| Formula | Space group | System | experimental value | Functional | Remark | Highest zone-center phonon frequency [cm-1] |
|---|---|---|---|---|---|---|
| niobium monoarsenide | I4₁md | +2.4% isotropic strain within the (100) plane | NbAs (I41md): highest zone-centre phonon = 268 cm⁻¹ (at room temperature, by Raman spectroscopy, on a single crystal) | BLYP | without LO-TO splitting | 234 |
| SnBaLi₂O₄ | I4̄2m | - | - | r2SCAN | without LO-TO splitting | 640 |
| AuRu₂Y₃ | P4/mmm | under uniaxial strain of +1.5% in the [100] direction | - | r2SCAN | without LO-TO splitting | 215 |
| NbHf₃N₄ | P6̄m2 | - | - | MACE-MPA-0 (machine-learned potential) | without LO-TO splitting | 608 |
| TlLiS | P3m1 | +1.12% shear deformation between [0001] and [11̄00] | - | r²SCAN+D4 | without LO-TO splitting | 381 |
| α-quartz germanium(IV) oxide | P3₁21 | +1.5% isotropic strain within the (0001) plane | unstrained GeO2 (P3121): highest zone-centre phonon = 960 cm⁻¹ (Raman) | SG4 | without LO-TO splitting | 911 |
| Y₂CN₂O₂ | P6₃/mmc | +2.25% strain along [0001], no Poisson relaxation | - | PBEsol | without LO-TO splitting | 2178 |
| Ga₅N₂As₂Sb | R3m | - | - | BEEF-vdW | doubtful: differences from other cells or methods may come from unequal k-meshes, smearings or other settings; without LO-TO splitting | 566 |
| AuIn3As2Te2 | P-4m2 | +6.75% shear strain between [110] and [001] | - | PBEsol | without LO-TO splitting | 207 |
| AlTa₂C MAX phase | P6₃/mmc | -1% isotropic strain within the (112̄0) plane | - | HSE06 | without LO-TO splitting | 711 |
| CsCdP | P63/mmc | - | - | r2SCAN | without LO-TO splitting | 262 |
| Ca2SnO4 | Pnma | - | - | r²SCAN+D3(BJ) | without LO-TO splitting | 690 |
| IrSc₂Mg | P4/mmm | - | - | HSE06 | without LO-TO splitting | 283 |
| RuLiF₆ | P312 | - | - | PBEsol | without LO-TO splitting | 641 |
| aluminum orthoniobate | F4̄3m | P = 8 GPa | - | PBEsol | without LO-TO splitting | 1139 |
| Au₂CuTa₄ | Cmmm | - | - | PET-OMat-S (machine-learned potential) | without LO-TO splitting | 283 |